* NaY2Zn8In intermetallic (space group Pmm2), +1.6% uniaxial strain along [001], other dimensions held: DFT-PBE D(E) averaged from about 0.4 eV below to about 0.4 eV above EF 0.486 states/eV per atom, energy relative to the unstrained structure 1.378 meV per atom, uniaxial tensile stress (negative in compression) 1.549 GPa
* Ga7N2P3As2 (space group Cm): WC calculated energy band gap 0.40 eV
* CuAlCr4S8 (copper aluminum chromium sulfide) (space group F-43m), +0.75% biaxial strain in the (001) plane: DFT-PBEsol maximum local spin moment 3.053 μB [expt.: unstrained CuAlCr4S8 (F-43m): ordered moment = 2.2 μB (for Cr, 2 K, powder neutron diffraction)]
* YGaN2 (yttrium gallium nitride) (space group I41/amd): DFT-PBE (remark: without LO-TO splitting) highest optical phonon frequency at Γ 616 1/cm
* Ti3NbSi2Ge2 (space group Pmmm): PET-OMAD-S (machine-learned potential) ΔHf -0.51 eV/atom
* Rh6PbGe (space group P-6m2), -1.2% biaxial strain in the (0001) plane: SevenNet-0 (machine-learned potential) energy relative to the unstrained structure 3.179 meV per atom, average in-plane stress (tensile positive) -2.825 GPa
* Ag11CuSn4 intermetallic (space group Pmm2), +1.2% biaxial strain in the (001) plane: DFT (LDA) calculated energy band gap 0.00 eV
* In4Al4Sb5As3 (space group P3m1): DFT-PBE cell volume per atom 30.7 Å³ per atom
* Sr4Mn2TlO9 (space group Fmm2): PBE+U cell volume per atom 14.0 Å³ per atom
* B3NP2 (space group Imm2), +3% biaxial strain in the (100) plane, other dimensions held: DFT-PBE calculated direct band gap 0.902 eV
* ordered Hf0.4Ti0.6N (space group R-3m), -0.5% uniaxial strain along [0001]: DFT-PBE D(E) averaged from about 0.2 eV below to about 0.2 eV above EF 0.404 states/eV per atom, energy relative to the unstrained structure 0.301 meV per atom, uniaxial tensile stress (negative in compression) -1.778 GPa
* ordered W0.5Mo0.5O2 (space group P21/c): PET-MAD-S 1.6 (machine-learned potential) cell volume per atom 11.0 Å³ per atom
* MgZnSi2O6 (space group C2/c), +2.25% shear strain between [100] and [010]: DFT-r2SCAN (remark: doubtful) hole conductivity effective mass (directional harmonic mean) 4.771 m0
* BaMnSb2 (barium manganese antimonide) (space group I4/mmm): DFT-HSE06 maximum local spin moment 4.235 μB [expt.: ordered moment = 3.95 μB (for Mn, at 4 K, by neutron diffraction, on a single crystal)]
* InTlS2-II, +6.75% shear strain between [0001] and [11-20]: MACE-MPA-0 (machine-learned potential) energy relative to the unstrained structure 6.759 meV per atom, σ_shear 1.317 GPa
* Fe2CoNi intermetallic (space group Fm-3m): revPBE net magnetic moment μ 1.99 μB per atom